First-principles data

Task: estimate the HSE06@PBE result for a freestanding sheet of BiInSb4Se6Te3.
Answer: theoretical energy gap 1.0 eV

Q: What does HSE06+D3(BJ)-ATM give for ordered Hf0.75Ti0.25O2 (space group I-42m) (on the lattice of Hf3ZrO8)?
A: The theoretical energy gap is 5.0 eV.

In the lab, unstrained Cu2O (cuprite, Pn-3m) shows a band gap of 2.15 eV (time-resolved two-photon photoemission).
Q: What does DFT-HSE06 give for Cu2O (space group Pn-3m) (+0.8% biaxial strain in the (110) plane)?
A: The theoretical energy gap is 1.9 eV.

Q: What does rVV10 give for Rb2PtF6 (space group P-3m1) (+1.5% shear strain between [11-20] and [1-100])?
A: The theoretical energy gap is 2.6 eV.

Task: estimate the PBEsol+D3 result for Zn7SSe6 (space group Imm2) (+2.4% uniaxial strain along [100], other dimensions held).
Answer: theoretical energy gap 1.4 eV

In the lab, Bi (phase not stated) shows a band gap of 0.8 eV (monolayer, planar honeycomb bonded to SiC(0001), topologically nontrivial gap).
Q: What does DFT-PBE give for Bi-IV (space group Cmce) (-0.8% biaxial strain in the (001) plane)?
A: The theoretical energy gap is 0.0 eV.

Task: estimate the r²SCAN+rVV10 result for PbGe5C2 (space group P3m1).
Answer: theoretical energy gap 0.0 eV

Task: estimate the GLLB-SC result for ordered MoSe0.5Te1.5 (space group P3m1) (+1.5% uniaxial strain along [11-20], other dimensions held).
Answer: theoretical energy gap 0.8 eV

Task: estimate the DFT-PBEsol result for HgMg4S5 (space group R3m).
Answer: theoretical energy gap 1.3 eV

Q: What does DFT (LDA) give for ordered Ga0.5Sc0.5N (space group P3m1)?
A: The theoretical energy gap is 2.2 eV.

Task: estimate the vdW-DF-cx result for Zn2CuNi (space group Pmmm) (+2.4% biaxial strain in the (010) plane).
Answer: theoretical energy gap 0.0 eV

Q: What does DFT-PBE give for MgGeAs2 (space group Pna2_1)?
A: The theoretical energy gap is 0.6 eV.

In the lab, MnNi (L1_0, P4/mmm) shows a band gap of 0 eV (a metal, no gap).
Q: What does rev-vdW-DF2 give for MnNi (space group P-6m2) (remark: not the ground state; doubtful)?
A: The theoretical energy gap is 0.0 eV.

Experiment gives Al0.5In0.5N (alloy, wurtzite, P63mc) an optical gap of 2.56 eV (film, sputtered on sapphire, degenerate n-type 10^20-10^21 cm-3, Burstein-Moss shifted).
Q: What does DFT (LDA) give for AlInN2 (space group P4/mmm) (on the lattice of ScInN2)?
A: The theoretical energy gap is 0.4 eV.

When unstrained SiC (6H) is measured, the band gap is 3.03 eV (indirect; same value listed for 0 K and room temperature).
Q: What does GFN1-xTB (tight binding) give for SiC (space group P3m1) (-1.2% biaxial strain in the (10-10) plane)?
A: The theoretical energy gap is 2.2 eV.

Q: What does DFT-HSE06 give for Mn2STe (space group Pm) (-0.75% uniaxial strain along [100])?
A: The theoretical energy gap is 1.2 eV.